[SevenNet-0 (machine-learned potential)] CaIrPtGe2 (P4/nmm): volume per atom = 18.8 A^3/atom
[GGA-PBEsol] Li2AgSb (F-43m): volume per atom = 17.5 A^3/atom; vs experiment: volume = 17.83 Å³/atom (diffraction)
[GGA-PBEsol] Y8ON (C2), 1 + 1 superlattice: volume per atom = 27.7 A^3/atom
[r2SCAN+D4] Al2PSb (R-3m): volume per atom = 19.3 A^3/atom
[SevenNet-l3i5 (machine-learned potential)] antiperovskite Lu3AlC: volume per atom = 21.4 A^3/atom
[HSE] Pt2Ge2TeSe (P21), SL with (m, n) = (4, 4): volume per atom = 19.4 A^3/atom
[GGA-PBEsol] SrNi2Ge (R-3m): volume per atom = 18.7 A^3/atom
[GAM] ScInN2 (P-421m), SL with (m, n) = (2, 2): volume per atom = 16.3 A^3/atom
[GGA-PBEsol] Nb2AlGa (I-4m2), SL with (m, n) = (1, 1): volume per atom = 16.4 A^3/atom
[rev-vdW-DF2] Hf4S2Se5Te (P3m1): volume per atom = 24.7 A^3/atom
[rVV10] TaNbTe4 (P3m1), SL with (m, n) = (2, 2): volume per atom = 27.9 A^3/atom
[r²SCAN] Ir3Rh3Sn2 (R-3m), SL with (m, n) = (2, 2): volume per atom = 15.4 A^3/atom